Calculated properties

According to DFT-LDA, NbTe (P63/mmc) (remark: without LO-TO splitting) has a highest optical phonon frequency at Γ of 216 cm^-1. According to GGA-PBEsol, CdHg$_{6}$Se$_{5}$Te$_{2}$ (R3m, no. 160) has a calculated band gap E$_{g}$ of 0.00 eV. According to GW (G₀W₀@HSE06), Sc2S2Te (Immm) (+4.5% biaxial strain in the (100) plane, other dimensions held) has a calculated lowest direct band-gap energy E$_{dir}$ of 2.823 eV. At the r²SCAN level, MgPt$_{5}$ (Cmmm, no. 65) (uniaxial strain ∥ [100]: +1.5%) shows a D(E) averaged from about 0.2 eV below to about 0.2 eV above E$_{F}$ of 0.732 states/eV per atom. According to HSE, half-Heusler ScAuSn (F-43m) (-3% uniaxial strain along [001]) has a calculated band gap E$_{g}$ of 0.15 eV. At the r²SCAN level, LiNi$_{2}$P$_{2}$ (I4/mmm, no. 139) ((001) in-plane biaxial strain of +4.5%, no out-of-plane cell relaxation) shows a wavenumber of the lowest-lying optical phonon at the Brillouin zone centre (negative if imaginary) of 126.3 cm^-1. According to DFT-LDA, Mg2Pd3Sb (C2/m) has a D(E) averaged from about 0.4 eV below to about 0.4 eV above E$_{F}$ of 0.343 states/eV per atom. At the GGA-PBEsol level, Th$_{2}$N$_{2}$Se (P-3m1, no. 164) (uniaxial strain ∥ [1-100]: -1%) shows a wavenumber of the lowest-lying optical phonon at the Brillouin zone centre (negative if imaginary) of 99.64 cm^-1, a ⟨ε$_{∞}$⟩ of 8.361 and a n$_{avg}$ (long-wavelength limit, mean over directions) of 2.892. According to HSE, CdAs$_{2}$ (I4$_{1}$22, no. 98) (uniaxial strain ∥ [110]: -2.25%) has an atomic volume of 25.1 Å3/atom. According to rev-vdW-DF2, Hf$_{3}$Ni (P4/mmm, no. 123) has a wavenumber of the lowest-lying optical phonon at the Brillouin zone centre (negative if imaginary) of 82.70 cm^-1. According to LMBJ, ordered In$_{0.25}$Al$_{0.75}$P$_{0.75}$As$_{0.25}$ (Amm2, no. 38) (under 0.5 GPa) has a calculated lowest direct band-gap energy E$_{dir}$ of 1.702 eV. According to SCAN+rVV10, ordered GeS$_{0.5}$SeTe$_{0.5}$ (P3m1, no. 156) has a heat of formation of -0.09 eV per atom. According to GGA-PBEsol, WPtCd (P4/nmm, no. 129) has a crystal density of 16.42 g/cm³, a mean nearest-neighbour distance of 2.739 Å, an a of 2.787 Å, a lattice parameter c of 12.79 Å and an average nearest-neighbor distance at the 12-coordinate Cd site of 2.980 Å. At the rSCAN level, CoGaGe (F-43m) shows a heat of formation of -0.08 eV per atom. At the SevenNet-l3i5 (machine-learned potential) level, La$_{6}$ZnGaIn$_{4}$ (I4/mmm, no. 139) shows an atomic volume of 29.6 Å3/atom. According to DFT-LDA, tetragonal LaVO4 (I41/amd) has an atomic volume of 14.6 Å3/atom. Experimentally, LaVO4 (P21/c) has a volume of 13.90 Å³/atom (293 K, diffraction).